Calculated properties

1. Zn5S2SeTe2 [I-4m2]: PET-OMAD-S (machine-learned potential) E_form -0.59 eV per atom
2. cubic perovskite lead titanium oxide, Pmmm prior to relaxation: r2SCAN (remark: doubtful: it includes the strain energy of another functional's geometry) E_form -2.56 eV per atom [experiment: PbTiO3 (distorted CaTiO3 type, P4mm): formation enthalpy -286.5 kcal/mol (298 K)]
3. MgCd2HgTe4 [Pm, #6]: PBEsol E_form -0.42 eV per atom
4. Mn4CoP [P4/mcc]: LDA (remark: doubtful: it includes the strain energy of another functional's geometry) E_form -0.11 eV per atom
5. WMo [R-3m, #166]: MS2 (remark: doubtful: it includes the strain energy of another functional's geometry) E_form 0.42 eV per atom
6. perovskite strontium tin oxide [Pnma, #62]: SevenNet-l3i5 (machine-learned potential) E_form -2.22 eV per atom
7. Pt3Zn3SnSb [Pmm2, #25]: LDA (remark: doubtful: it includes the strain energy of another functional's geometry) E_form -0.17 eV per atom
8. CoCuSn2 [Pmn21, #31]: PBE E_form 0.04 eV per atom
9. HfGeSi2O8 [I-4m2, #119]: WC E_form -2.62 eV per atom
10. Pt3Zn3SiSn [Amm2, #38]: PET-OMAD-S (machine-learned potential) E_form -0.31 eV per atom
11. Cr4Sn2CN [P-3m1, #164]: WC E_form -0.16 eV per atom
12. GeSn4C [P3m1, #156]: vdW-DF-cx E_form 0.52 eV per atom
13. YCrAsS [P4/nmm, #129]: PBE (remark: doubtful: it includes the strain energy of another functional's geometry) E_form -0.92 eV per atom
14. WSnS3Se [P3m1, #156]: rev-vdW-DF2 E_form -0.42 eV per atom
15. Hg2PCl [P3m1, #156]: r2SCAN E_form -0.18 eV per atom
16. Li4AgCuSb2 [R3m]: PET-OMat-S (machine-learned potential) E_form -0.43 eV per atom
17. Cu3AsSe4 [I-42m]: r2SCAN (remark: doubtful: it includes the strain energy of another functional's geometry) E_form -0.19 eV per atom [experiment: formation enthalpy -146.3 kJ/mol (powder, 298 K, EMF)]
18. CuAgAl [Pmmm, #47]: PBE (remark: doubtful: it includes the strain energy of another functional's geometry) E_form 0.26 eV per atom
19. Ni3AgAl4 [Cmmm, #65]: PBEsol E_form -0.51 eV per atom
20. TaNbV2O10 [Pm, #6]: PBEsol E_form -2.53 eV per atom
21. MgLu2Ga [Fm-3m, #225]: MACE-MPA-0 (machine-learned potential) E_form -0.30 eV per atom
22. Cr8Mn4Ge3Si [R-3m, #166]: PBE E_form -0.03 eV per atom
23. A15 Mo3Si [Pm-3n]: LAK (remark: doubtful: it includes the strain energy of another functional's geometry) E_form -0.26 eV per atom [experiment: formation enthalpy -117 kJ/mol (298 K)]
24. CaMgF4 [Cmcm, #63]: PBEsol (remark: doubtful: it includes the strain energy of another functional's geometry) E_form -3.64 eV per atom